Simulation summary

crystal & symmetry & case & functional & remark & volume [Å³ per atom] & experimental value \\
\hline
AlMn3 & Fm-3m, No. 225 & - & HSE06 & not the ground state; doubtful & 16.4 & - \\
MoNaLiO4 & I-4, No. 82 & - & r²SCAN+D3(BJ) & - & 15.6 & - \\
solid hydrogen peroxide (HO) & P4_12_12, No. 92 & - & LDA & - & 6.3 & volume 8.24 Å³/atom (diffraction) \\
ordered Ta0.5Nb0.5Al2 & F-43m, No. 216 & - & r2SCAN & - & 15.6 & - \\
Mg4CsSb3 & P4/mmm, No. 123 & - & rSCAN & - & 32.4 & - \\
Ba2InAl3 & Cm & - & PET-OMat-S (machine-learned potential) & - & 29.0 & - \\
Li7O2Cl3 & I4/mmm, No. 139 & - & PBEsol & - & 12.3 & - \\
ordered Hg0.25Zn0.75S & P-43m, No. 215 & - & MS2 & - & 21.1 & - \\
ordered SnGe0.5Si0.5O3 & R3, No. 146 & - & r²SCAN+rVV10 & - & 13.9 & - \\
ordered Si0.5Sn0.5 & Pmma, No. 51 & under an applied pressure of 4 GPa & vdW-DF2 & - & 27.6 & - \\
ZnHgCdS3 & P3m1, No. 156 & - & PET-MAD-S 1.6 (machine-learned potential) & - & 23.6 & - \\
InAg2PdCo & P3m1, No. 156 & (0001) in-plane biaxial strain of +2.4% & MACE-MPA-0 (machine-learned potential) & - & 19.2 & - \\
InGaAl2P2Sb2 & P2 & +1.2% biaxial strain in the (001) plane & PET-OMat-S (machine-learned potential) & - & 26.9 & - \\
Hg3Zn5S5Se3 & P3m1 & - & PET-OMAD-S (machine-learned potential) & - & 22.5 & - \\
NbO2F & Imma, No. 74 & - & PET-OMAD-S (machine-learned potential) & - & 15.2 & - \\
Hg3BeMg2Se3Te3 & Cm, No. 8 & - & PBEsol & - & 28.4 & - \\